Within PBE0, ZnHfO3 in R-3c, rhombohedral is found to have a calculated E_g^dir of 5.97 eV, a theoretical density of 8.18 g/cm3 and an energy above the convex hull of competing phases of 80 meV per atom. Within r2SCAN+rVV10, Sc2HfS4 in Cmmm is found to have a volume per atom of 19 Å³ per atom. Within HSE06+D3, SeO2 in P42/mbc is found to have a calculated band gap of 5.2 eV. Within r²SCAN, HoPd2Si in Pnma is found to have a bulk elastic modulus of 140 GPa. Tl2Cu2SnTe4 in Fmm2, orthorhombic was studied in r2SCANh, where its calculated E_g^dir equals 0.97 eV, its calculated band-gap energy (incl. SOC) equals 0.69 eV, its theoretical density equals 7.36 g/cm3 and its energy above the convex hull of competing phases equals 12 meV per atom. Sc2Te3 in Fddd, orthorhombic was studied in r²SCAN, where its volume per atom equals 30 Å³ per atom. When it is measured, the volume is 29.41 Å³/atom (298 K, diffraction). Ca3Pd2 in R-3, rhombohedral was studied in r²SCAN, where its bulk elastic modulus equals 41 GPa. ScNi2Sb2 in P4/nmm, tetragonal was studied in RPBE, where its RPBE ΔE_ads(*Cl) equals -1.73 eV and its difference in energy of adsorption (H minus Cl) at the GGA-RPBE level equals 1.13 eV. Within the study of a defect (r2SCAN, against HSE06's band edges), interstitial H in Mg2AsN3 in Cmc21 is found to have an energy of formation of the defect with the Fermi energy at the gap centre, in the growth limit that favours it of 1.23 eV. Zr3Te in I-4, tetragonal was studied in r²SCAN, where its modulus of rigidity equals 43 GPa and its Young's modulus equals 114 GPa. Zn3O(SO4)2 in C2/c, monoclinic was studied in r2SCAN+rVV10, where its volume per atom equals 12 Å³ per atom. Measurements on Zn3O(SO4)2 (P21/m) find a volume of 12.29 Å³/atom (diffraction). Tl2MoF5 in Pnma, orthorhombic was studied in r2SCAN+U, where its volume per atom equals 18 Å³ per atom. A neutral Pd vacancy in Rb2Pd3S4 in Fddd (Pd-rich) was studied in r2SCAN+rVV10, where its defect formation enthalpy ΔH_f equals 2.5 eV. Within r²SCAN, Sc4Ga2O in I4/mmm, tetragonal is found to have a volume per atom of 18 Å³ per atom. Within the study of a defect (r2SCAN+rVV10, against HSE06's band edges), Li_i in ordered Mg0.25Hg0.75Se in P-43m, cubic is found to have an energy of formation of the defect with the Fermi energy at the gap centre, in the growth limit that favours it of -0.30 eV and an interstitial formation energy at mid-gap (elemental reference) of -2.17 eV. A (111)-oriented surface of La5GaSn2 in I4/mcm, tetragonal was studied in r²SCAN, where its E_surf equals 0.9 J/m^2. W2AlB2 in Cmmm was studied in r²SCAN, where its calculated band gap equals 0.0 eV. Within r2SCAN+rVV10, A15 Mo3Sn in Pm-3n, cubic is found to have a modulus of rigidity of 115 GPa and a Young's modulus of 297 GPa. Within HSE06+D3, RbMgAsO4·6H2O in Pmn21 is found to have a volume per atom of 10 Å³ per atom. Within revTPSS, ordered Zr0.5Ti2.5N2 in C2/m, monoclinic is found to have a theoretical density of 5.41 g/cm3 and a DOS at E_F of 0.50 per eV per atom. AgHf7O16 in P1, triclinic was studied in r²SCAN, where its enthalpy of formation equals -3.2 eV per atom. A (111)-oriented surface of ScAu2In in Fm-3m, cubic was studied in r2SCAN+rVV10, where its E_surf equals 1.3 J/m^2. Within LDA, Ti2MoIr in Fm-3m, cubic is found to have a volume per atom of 14 Å³ per atom. A (101)-oriented surface of SbAsSe3 in Pnma, orthorhombic was studied in r²SCAN, where its E_surf equals 0.1 J/m^2.